First-principles data

- Ge2Si5Sn5 in P1, Tl substitutional on Sn (site 1 of 5), 1/10 substitution: r²SCAN lattice constant a 4.188 Å, lattice constant b 7.294 Å, lattice constant c 11.16 Å, mean distance from the doped site to its 4 nearest neighbours 2.664 Å, change in volume per atom -0.009 %
- S2Se2SnZr in P-3m1, Hf substitutional on Sn, 1/4 substitution: r2SCAN+D3(BJ) lattice constant a 3.727 Å, lattice constant c 12.06 Å, mean distance from the doped site to its 6 nearest neighbours 2.578 Å, change in volume per atom 0.157 %
- B2 AlPt in Pm-3m: r²SCAN lattice constant a 3.066 Å, density 12.79 g/cm³, mean distance to the nearest neighbour 2.655 Å, mean distance from Pt to its 8 nearest neighbours 2.655 Å; vs experiment: AlPt (P213): density = 12.8 g/cm³ (X-ray)
- AsLaORh in P4/nmm, Si substitutional on As, 1/8 substitution: r²SCAN lattice constant a 4.094 Å, lattice constant c 8.680 Å, mean distance from the doped site to its 4 nearest neighbours 2.358 Å, change in volume per atom -0.269 %
- Co3Fe13 in P4/mmm: GGA-PBEsol lattice constant a 5.601 Å, lattice constant c 5.595 Å
- GdNiO3 in R-3c, Sr substituting for Gd, 1 in 8: GGA-PBEsol lattice constant a 5.368 Å, lattice constant c 12.47 Å, mean distance from the doped site to its 3 nearest neighbours 2.388 Å, change in volume per atom 0.020 %
- As2In3Sb in Cmc2_1: r²SCAN lattice constant a 4.418 Å, lattice constant b 22.92 Å, lattice constant c 7.263 Å
- BaLa2O5Zn in I4/mcm: r²SCAN lattice constant a 6.904 Å, lattice constant c 11.59 Å; vs experiment: a = 6.91, c = 11.598 Å (tetragonal, x-ray powder Rietveld refinement)
- NiPd3Se6 in R3, S substitutional on Se (site 1 of 2), 1/24 substitution: r²SCAN lattice constant a 6.385 Å, lattice constant c 16.56 Å, mean distance from the doped site to its 4 nearest neighbours 2.436 Å, change in volume per atom -0.582 %
- M-O4TaY, Nb substitutional on Y, 1/4 substitution: r²SCAN lattice constant a 6.938 Å, lattice constant b 10.83 Å, lattice constant c 5.040 Å, mean distance from the doped site to its 8 nearest neighbours 2.291 Å, change in volume per atom -2.558 %
- CuGa3Pd4Y2 in C222, Li substitutional on Pd (site 2 of 3), 1/12 substitution: r²SCAN lattice constant a 5.668 Å, lattice constant b 5.723 Å, lattice constant c 11.06 Å, mean distance from the doped site to its 8 nearest neighbours 2.668 Å, change in volume per atom 0.111 %
- MgPd2Y in P4/mmm: r²SCAN lattice constant a 3.383 Å, lattice constant c 6.531 Å, density 7.245 g/cm³, mean distance to the nearest neighbour 2.854 Å, shortest distance between two atoms 2.810 Å
- CaI2 in R-3m, S substitutional on I, 1/24 substitution: r2SCAN+D3(BJ) lattice constant a 4.477 Å, lattice constant c 21.00 Å, mean distance from the doped site to its 3 nearest neighbours 2.782 Å, change in volume per atom -0.574 %
- MgO4Se in I-4, Nb substitutional on Se, 1/8 substitution: r²SCAN lattice constant a 5.412 Å, lattice constant c 7.877 Å, mean distance from the doped site to its 4 nearest neighbours 1.841 Å, change in volume per atom 3.839 %
- Al3As3Ga5P5 in Pm, O substitutional on P (site 5 of 5), 1/10 substitution: r²SCAN lattice constant a 7.953 Å, lattice constant b 3.879 Å, lattice constant c 11.02 Å, mean distance from the doped site to its 4 nearest neighbours 2.231 Å, change in volume per atom -1.701 %
- BaO3Ti in C222_1, Sc substitutional on Ti (site 2 of 2), 1/6 substitution: r²SCAN lattice constant a 5.774 Å, lattice constant b 9.972 Å, lattice constant c 14.20 Å, mean distance from the doped site to its 6 nearest neighbours 2.089 Å, change in volume per atom 2.332 %
- InNa5S4 in P2_1/m, Sn substitutional on In, 1/4 substitution: r²SCAN lattice constant a 6.742 Å, lattice constant b 8.838 Å, lattice constant c 7.835 Å, mean distance from the doped site to its 4 nearest neighbours 2.582 Å, change in volume per atom 0.591 %
- Pb3Sn2S3Te2 in Cm: r²SCAN lattice constant a 14.26 Å, lattice constant b 4.330 Å, lattice constant c 10.98 Å
- Cu2MgSe4Sn in I-4, Bi substitutional on Sn, 1/4 substitution: r²SCAN lattice constant a 5.783 Å, lattice constant c 11.63 Å, mean distance from the doped site to its 4 nearest neighbours 2.765 Å, change in volume per atom 1.317 %
- Ag3NbS2Se2 in Cmm2, Sb substituting for Nb, 1 in 4: r²SCAN lattice constant a 8.551 Å, lattice constant b 9.006 Å, lattice constant c 6.207 Å, mean distance from the doped site to its 4 nearest neighbours 2.425 Å, change in volume per atom 4.594 %
- Nb2VW in P4/mmm: r²SCAN (remark: not the ground state; doubtful) lattice constant a 4.524 Å, lattice constant c 3.190 Å
- YAg5 in F-43m: r²SCAN lattice constant a 7.755 Å
- Ba2PSbSn in P2_1/m: HSE06 lattice constant a 7.625 Å, lattice constant b 4.578 Å, lattice constant c 11.54 Å, density 4.794 g/cm³, mean distance to the nearest neighbour 2.858 Å, β of the conventional cell 110.1 °
- Al5As8GaIn2 in Pm, Zn substitutional on Al (site 5 of 5), 1/10 substitution: r²SCAN lattice constant a 7.047 Å, lattice constant b 4.086 Å, lattice constant c 13.59 Å, mean distance from the doped site to its 4 nearest neighbours 2.445 Å, change in volume per atom -0.181 %